Computed values

crystal & symmetry & system & method & remark & result & experiment \\
\hline
Ru₄Ta₈CsS₂ & Cmcm, orthorhombic & - & r2SCAN+rVV10 & the magnetic order is undecided & magnetization M 0.1 μB/atom & - \\
Zn₂₃GeMo₈N₃₂ & Cm, monoclinic & - & r2SCANh & - & energy above the lowest-energy combination of other phases 44 meV atom⁻¹ & - \\
Ni₃CoP₈ & R-3, rhombohedral & H interstitial defect (Hᵢ) & r²SCAN & - & change in total cell magnetisation on addition of one hydrogen atom 0.00 μB & - \\
magnesium fluoride (MgF₂) & P2/m, monoclinic & - & GGA-PBEsol & - & formation energy from the elements -3.4 eV per atom & MgF2 (P42/mnm): formation enthalpy = -1124 kJ/mol, or -3.884 eV/atom (298 K, experimental value from the JANAF tables) \\
Be2Ti3O8 & Cmce & - & r²SCAN & - & volumetric mass density 3.92 g/cm³; energy above the lowest-energy combination of other phases 133 meV atom⁻¹; cohesive energy 6.50 eV per atom & - \\
Nb6Si2O11 & C2/m & (20-1) surface & r²SCAN & - & work function φ 3.5 eV & - \\
magnesium scandium selenide (MgSc₂Se₄) & Imma, orthorhombic & - & r²SCAN & - & bulk modulus K 56 GPa & - \\
Bi₂O₈Se₂ & P2₁/c, monoclinic & - & HSE06+D3 & - & cell volume per atom 14 Å3/atom & - \\
CuY₂Si & R3m, rhombohedral & - & r2SCAN+rVV10 & - & formation energy from the elements -0.5 eV per atom & - \\
ScHf3C3N & Pm-3m & - & r²SCAN & - & bulk modulus K 236 GPa & - \\
In₂Zr (118) & I4₁/amd, tetragonal & - & r²SCAN & - & γ_surf 1.1 J/m² & - \\
Ru₃CoPr₂Si₄ & P-4m2, tetragonal & - & a learned potential, on slabs that it relaxed and DFT didn't & - & weighted surface energy ⟨γ⟩ from the Wulff construction (slabs optimised with an ML potential, not with DFT) 2.16 J/m²; surface area share of the dominant form in the equilibrium morphology (slabs relaxed by ML potential, not DFT) 33 %; Wulff shape flatness (MLIP-relaxed slabs, no DFT relaxation) 1.35; equilibrium morphology elongation (slabs optimised with an ML potential, not with DFT) 1; sphericity Ψ of the Wulff construction from slabs optimized with a machine-learned interatomic potential and not with DFT 0.96 & - \\
Ni₃Lu₄Si₃I & Pmm2, orthorhombic & - & r²SCAN & - & volumetric mass density 8.29 g/cm³; energy above the lowest-energy combination of other phases 137 meV atom⁻¹; cohesive energy 5.01 eV per atom; electronic density of states at the Fermi level N(E_F) 0.54 per eV per atom & - \\
Ta₃LiO₃ (111) & Pm-3m, cubic & - & r²SCAN & - & γ_surf 1.0 J/m² & - \\
AlInTl₂P₄ (100) & I-4, tetragonal & - & r2SCAN+rVV10 & - & ionization potential (IP) 5.3 eV & - \\
Sr3Ge2Sb4 & P21/c & - & DD-r2SCANH with spin-orbit coupling & - & bandgap difference (lowest direct − fundamental, DD-r2SCANH) 0.05 eV & - \\
SmEr3S6 & P21/m & - & r²SCAN & - & volumetric mass density 6.12 g/cm³; energy above the lowest-energy combination of other phases -10 meV atom⁻¹ & - \\
Ba3Sn2O7 & I4/mmm & - & HSE06 & - & electron Fermi-surface complexity factor calculated with the HSE06 hybrid functional 1; HSE06 electron effective mass along the lightest direction 0.32 mₑ; HSE06 electron effective mass along the heaviest direction 0.59 mₑ; minimum vertical separation between the two lowest conduction bands near the CBM (HSE06) 1.83 eV; assured n-type complexity factor calculated with the HSE06 hybrid functional 1; assured electron density-of-states effective mass (HSE06) 0.38 mₑ & - \\
LaZn3N3 & P63/mmc & (10-11) surface & r²SCAN & perhaps lowered by a distortion & γ_surf 1.1 J/m² & - \\
ordered In₀.₈Ga₀.₂Te & Cm, monoclinic & - & r2SCAN+rVV10 & - & magnetization M 0.0 μB/atom & - \\
Zr2O3 & P-4m2 & - & GGA-PBEsol & - & magnetization M 0.0 μB/atom & - \\
ordered SbTe₀.₅Se₁.₅ (101) & P2₁/m, monoclinic & - & r2SCAN+rVV10 & - & γ_surf 0.2 J/m² & - \\
Zr₆HfSc₂N₉ & P-31m, trigonal & - & r²SCAN & - & cell volume per atom 12 Å3/atom & - \\
ZnSb₂F₈ & C2/m, monoclinic & - & HSE06 & - & calculated bandgap 5.7 eV & - \\
Cd14SnTe16 & P-42m & - & HSE06 & - & calculated bandgap 1.5 eV & - \\
Ac4Ti3O12 & P63 & - & r²SCAN & - & cell volume per atom 13 Å3/atom & - \\
SnK₄Se₄ (111) & P-42₁c, tetragonal & - & r2SCAN+rVV10 & - & γ_surf 0.4 J/m² & - \\
Sn₂Hf₃B₃ & Imma, orthorhombic & - & r²SCAN & - & magnetization M 0.0 μB/atom & - \\
Mo₃Ac₂O₁₂ & C2/c, monoclinic & - & PBE0 & - & electronic band gap at the PBE0 level 6.00 eV & - \\
PaLuO₄ & I4₁/amd, tetragonal & - & HSE06 & - & calculated bandgap 4.4 eV & - \\
Sr2Ca2PtSbTe3 & P63/mmc & - & r²SCAN & - & formation energy from the elements -1.7 eV per atom & - \\
IrPt3Si2 & I-42d & (110) surface & r²SCAN & - & γ_surf 2.0 J/m² & - \\